Calculated properties

W2TiSiC4 (space group P3m1), +2% biaxial strain in the (0001) plane by BEEF-vdW -> density of states N(E) averaged over approximately EF ± 0.2 eV 0.504 states/eV per atom, energy relative to the unstrained structure 8.745 meV atom⁻¹, half-trace of the in-plane stress tensor (compression negative) 5.537 GPa
NaGaO2 (space group I-42d) by DFT (LDA) -> cell volume per atom 12 Å³/atom [observed: NaGaO2 (Pna21): volume = 13.12 Å³/atom (diffraction)]
TlCdBiCl6 (space group P312) by GW (G0W0@PBEsol) -> calculated minimum direct energy gap 5.231 eV
MgZn5S2Se4 (space group Cm), -1.5% uniaxial strain along [001], other dimensions held by MACE-MPA-0 (machine-learned potential) -> energy relative to the unstrained structure 1.807 meV atom⁻¹, longitudinal stress in uniaxial tension (+) or compression (−) -1.692 GPa
Au2SbAsS4 (space group P1), -2% biaxial strain in the (010) plane by DFT-r2SCAN (remark: without LO-TO splitting) -> maximum zone-center phonon frequency (no LO-TO splitting) 413 1/cm
Ti3V2CrN6 (space group C2/m) by DFT-PBEsol -> heat of formation -1.4 eV/atom
Hf2ZrN (space group Immm) by r2SCAN+SOC -> heat of formation -1.0 eV/atom
Co2Ni3Ag (space group P4/mmm), +0.75% biaxial strain in the (001) plane by EAM (force field) (remark: without LO-TO splitting) -> maximum zone-center phonon frequency (no LO-TO splitting) 295 1/cm
Cs2TaNbO6 (space group R3m) by DFT-HSE06 -> calculated minimum direct energy gap 4.195 eV
BiAsO4 (space group Pbcn) by PET-OMat-S (machine-learned potential) -> bulk elastic modulus 113 GPa
Sr6SnS8 (space group Fm-3m), on the lattice of Ca6SnS8 by DFT (LDA) -> calculated band gap 0.8 eV
Mg3CdZn4S8 (space group P3m1) by DFT-r2SCAN -> cell length a 3.919 Å, c 25.75 Å, ρ_calc 3.410 g/cc, mean distance to the closest neighbouring atom 2.372 Å
Au2In (space group I4/mmm) by MACE-MPA-0 (machine-learned potential) -> polycrystalline shear modulus in the Voigt-Reuss-Hill approximation 16.01 GPa, VRH-averaged elastic modulus E 45.39 GPa, C11 92.93 GPa, C12 76.21 GPa, C13 85.62 GPa, C33 207.9 GPa
Zn2GeTe4 (space group I-42m), ε_[100] = -1.5%, uniaxial by DFT-PBEsol -> calculated band gap 0.3 eV
MoCdInF6 (space group P312) by DFT (LDA) (remark: doubtful: it relaxed to a cell whose proportions differ from the given one's by over 8%) -> largest local spin magnetic moment μ_spin 2.381 μ_B
CdZnGaAl2 (space group I4mm) by DFT-r2SCAN -> heat of formation 0.1 eV/atom